Simulation summary

PdAg2 (space group Immm) by EAM (force field) => atomic volume 16 Å³/atom
Ni$_{3}$Cu$_{3}$Al$_{2}$ (space group Pmm2) by DFT-PBEsol => atomic volume 11 Å³/atom
HgZn3S2Te2 (space group P3m1) by DFT-PBEsol => atomic volume 25 Å³/atom
CdBeSeTe (space group P3m1) by PET-OMAD-S (machine-learned potential) => atomic volume 25 Å³/atom
CoPtNi (space group Imm2), -0.75% strain applied along the [100] axis by CHGNet 0.3.0 (machine-learned potential) => atomic volume 13 Å³/atom
RuCoIrTiSi$_{8}$ (space group Pmm2) by DFT-PBEsol => atomic volume 14 Å³/atom
t-ZrO$_{2}$, (001) biaxial strain, ε = -2.4% by DFT-PBEsol => atomic volume 11 Å³/atom; vs measured: unstrained ZrO2 (P42/nmc): volume 11.16 Å³/atom (diffraction)
CuPt-ordered In$_{2}$PAs by DFT (r2SCAN) => atomic volume 27 Å³/atom
Al$_{3}$B$_{5}$N$_{4}$P$_{4}$ (space group Cm) by PET-MAD-S 1.6 (machine-learned potential) => atomic volume 12 Å³/atom
Zr4CBi4 (space group I4/mmm) by PET-OMAD-S (machine-learned potential) => atomic volume 31 Å³/atom
InGa2P3 (space group P3m1) by PBE+D3(BJ) => atomic volume 22 Å³/atom
FeNbO$_{4}$ (space group Cmmm) by MACE-MPA-0 (machine-learned potential) (remark: not the ground state) => atomic volume 12 Å³/atom; vs measured: FeNbO4 (P2/c): volume 10.82 Å³/atom (diffraction)